PET-OMat-S (machine-learned potential) gives CrB-type tungsten monoboride (-0.8% uniaxial strain along [010]) a strain energy of 0.857 meV per atom and a uniaxial stress (tension positive) of -3.104 GPa.
MACE-MPA-0 (machine-learned potential) predicts that intermetallic Ta3NbW2Co2 [Pmm2] has a volume of 15.7 Å³ per atom.
AM05 gives SiGe7 [P-4m2] (-3% uniaxial strain along [001]) a volume of 22.5 Å³ per atom.
MS-PBEl predicts that intermetallic MgTiAu4 [Cmmm] has a volume of 16.8 Å³ per atom.
HSE predicts that Ga3Al2P4Sb [Imm2] (+1.5% biaxial strain in the (001) plane) has a calculated smallest valence-to-conduction band gap at the same k-point of 1.526 eV, a strain energy of 4.127 meV per atom and an average in-plane normal stress (+ tensile, − compressive) of 1.899 GPa.
r2SCAN-L gives MgLi2TiS4 [I-42m] an electron effective mass of 1.40 m_e.
HISS gives In3P2Sb [I4/mmm] (at 3 GPa) a volume of 22.0 Å³ per atom.
r²SCAN gives intermetallic CoRh [Pnma] a density ρ of 10.68 g/cc, an average nearest-neighbour interatomic distance of 2.571 angstrom, a unit-cell parameter a of 4.600 angstrom, a b lattice parameter of 4.201 angstrom, a c lattice constant of 5.209 angstrom and a mean bond length between the Rh site and its 12 nearest neighbours of 2.616 angstrom.
SevenNet-l3i5 (machine-learned potential) gives In3GaAl2P6 [C222] a lowest optical phonon frequency at Γ (imaginary shown as negative) of 77.13 cm^-1.
HSE06+D3 predicts that xenon [Fm-3m] has a unit-cell parameter a of 6.601 angstrom, a density ρ of 3.032 g/cc and an average nearest-neighbour interatomic distance of 4.667 angstrom. Experimentally, Xe (Fm-3m) has a = 6.25 Å (fcc). Experimentally, Xe (solid, Fm-3m) has a density of 3.77 g/cm³ (solidified gas).
r²SCAN predicts that cubic scandium(III) nitride (remark: without LO-TO splitting) has an ω_max(Γ) of 306 cm^-1. Measurements on ScN (Fm-3m) find a highest zone-centre phonon of 340.7 cm⁻¹ (film, spectroscopic ellipsometry).
rev-vdW-DF2 gives ZnAt2 [P63mc] a hole effective mass (harmonic mean over directions) of 0.477 m_e.
GGA-PBEsol predicts that V4Mo3Mn2 [P-3m1] (at 8 GPa) has a calculated band gap Eg of 0.00 eV.
GGA-PBEsol gives MnRh2Ga [Fm-3m] (spins parallel) a volume of 13.3 Å³ per atom.
r²SCAN predicts that intermetallic Ti2CrPt [Ama2] (remark: not the ground state; doubtful) has a magnetic moment per atom of 0.32 μ_B/atom.
MACE-MPA-0 (machine-learned potential) gives Sn6Ge5Si5 [P3m1] a formation energy from the elements of 0.09 eV per atom.
GGA-PBEsol predicts that intermetallic Fe6Co2MnNi [P4mm] (P4mm order with 0% unlike pairs) has a DOS near EF (about ±0.4 eV) of 1.074 states/eV per atom, a spin polarisation of the electronic states near the Fermi level of -17.73 % and a largest local spin magnetic moment μ_spin of 2.762 μB.
GLLB-SC gives tungsten tetrabromide oxide [I4] (-2.25% biaxial strain in the (001) plane, other dimensions held) a hole effective mass (harmonic mean over directions) of 0.752 m_e.
HSE gives SnPdTe3Se [P3m1] a DOS near EF (about ±0.2 eV) of 0.355 states/eV per atom.
TPSS predicts that face-centered cubic metallic rhodium has a volume of 13.7 Å³ per atom. In experiments on it, the volume is 13.75 Å³/atom (diffraction).
LDA gives CrWO3 (chromium tungsten oxide) [R-3c] (remark: doubtful: it includes the strain energy of another functional's geometry) a formation energy from the elements of -1.82 eV per atom.
GGA-PBEsol predicts that FeNiF6 [R-3] (at 2 GPa) has a DOS near EF (about ±0.2 eV) of 0.251 states/eV per atom, a spin polarisation of the electronic states near the Fermi level of 67.67 % and a largest local spin magnetic moment μ_spin of 3.490 μB.
BEEF-vdW gives Li2Ba2AsBi [Amm2] a hole effective mass (harmonic mean over directions) of 0.239 m_e.
PET-OMat-S (machine-learned potential) gives CdZnPbSe4 (cadmium zinc lead selenide) [I-4] a bulk modulus K of 25 GPa.